Calculations on LaScRhSi2 (I-4m2) with MACE-MPA-0 (machine-learned potential) yield a bulk modulus of 107 GPa.
With vdW-DF3-opt1, we obtain for the (100) CaAg2Zn2 surface (I4/mmm) (8.2 Å thick layer) a work function of 3.99 eV.
Calculations on the (11-20) surface of LaMnSbO6 (P312) (5.1 Å film) with r2SCAN yield an ionization potential of 6.57 eV.
With HISS+SOC, we obtain for the (11-20) BaAgZn2 surface (R-3m) (6.7 Å thick layer) (remark: doubtful: it includes the strain energy of another functional's geometry) a surface energy of 0.67 J/m².
With PBEsol, we obtain for AgInSn (F-43m) an elastic constant C44 of 14.66 GPa, a Poisson's ratio (Hill average) of 0.400, a longitudinal speed of sound in a polycrystal of 3.246 km/s, a transverse speed of sound in a polycrystal of 1.327 km/s and an elastic Debye temperature of 154.9 K.
Calculations on BaAg2Bi2 (Cmme) with r2SCAN yield a density of states within about 0.4 eV of the Fermi level of 0.301 states/eV per atom.
Measurements on AlN (wurtzite, P63mc) find an electron affinity of 1.9 eV (298 K). Calculations on the (110) surface of AlN (P42/mnm) (5.6 Å film) with PBEsol yield an electron affinity of 4.31 eV.
Calculations on the (11-20) CoPt2Ni4 surface (R3m) (3.9 Å thick layer) with PBEsol yield a work function of 4.93 eV.
With r²SCAN+rVV10, we obtain for a substitutional Cu impurity at the Al site (Cu_Al) in Co2AlSi2 (P-3m1) (1 out of 6) a density of states within about 0.4 eV of the Fermi level of 0.362 states/eV per atom.
With WC, we obtain for a substitutional In impurity at the Ga site (In_Ga) in a sheet of GaBNP (1 out of 8) (remark: doubtful: it includes the strain energy of another functional's geometry) a substitution energy of 0.75 eV.
With SCAN+rVV10, we obtain for Li2IrI6 (P-31m) a volume of 31.1 Å³ per atom.
Calculations on Pb substituting for In in Au5In (P4/mmm) (1 in 4) with r²SCAN+SOC (remark: doubtful: it includes the strain energy of another functional's geometry) yield a substitution energy of 0.91 eV.
With r²SCAN+D3(BJ), we obtain for a substitutional C impurity at the N site (C_N) (next to 6 Sc) in Sc6AlN7 (R-3) (1 out of 14) a substitution energy of 4.32 eV.
With PBEsol, we obtain for the (110) CaSc4Ga5 surface (P4/mmm) (9.5 Å thick layer) a surface energy of 1.14 J/m².
Calculations on a substitutional Hg impurity at the Ga site (Hg_Ga) in LaPdGa (P-6m2) (1 out of 12) with HSE06 yield a substitution energy of 0.40 eV.
With r2SCAN, we obtain for P substituting for N in ZrWN (P4/nmm) (1 in 8) a density of states within about 0.4 eV of the Fermi level of 0.781 states/eV per atom.
Calculations on a neutral Al-on-Se antisite (site 1 of 4) in GaAl4Se7 (Pmn21) (24-atom cell) with OFR2 yield a density of states within about 0.4 eV of the Fermi level of 0.141 states/eV per atom.
Calculations on the (100) Cs3PtO4 surface (I4/mmm) (16.8 Å thick layer) with HSE06 (remark: doubtful: it includes the strain energy of another functional's geometry) yield a surface energy of 0.30 J/m².
Calculations on a substitutional O impurity at the F site (O_F) (next to 2 Cd) in Rb2MgCdF6 (P4/mmm) (1 out of 18) with r²SCANh (remark: doubtful) yield a calculated widest gap near the Fermi level of 3.115 eV.
Calculations on a substitutional Ga impurity at the Ge site (Ga_Ge) (site 1 of 3) in Sn3Ge3Si10 (Cm) (1 out of 6) with PBEsol yield a substitution energy of 0.14 eV.
With rVV10, we obtain for NbSnS2Se2 (C2/m) a volume of 23.1 Å³ per atom.
Calculations on a substitutional B impurity at the C site (B_C) (site 2 of 4) in sodium tricyanomethanide (P-1) (B doping level: 6.25%) with r²SCAN+D4 yield a net spin moment of the cell of 1 μB and a largest spin moment on one atom of 0.233 μB.
Experimentally, undoped CuSiO3 (dehydrated dioptase, R-3) has a band gap of 3.52 eV (powder, 300 K, UV-VIS reflectance). Calculations on a substitutional Sn impurity at the Si site (Sn_Si) in copper metasilicate (Pmma) (1 out of 6) with DD-r²SCANH (remark: not the ground state) yield a calculated widest gap near the Fermi level of 5.009 eV, a calculated gap between filled and empty levels of 5.009 eV, a net spin moment of the cell of 6 μB and a largest spin moment on one atom of 0.812 μB.
Calculations on Se substituting for O (site 2 of 2) in SrZrO3 (Pnma) (1 in 24) with HSE06 yield a calculated widest gap near the Fermi level of 4.229 eV and a calculated gap between filled and empty levels of 4.229 eV.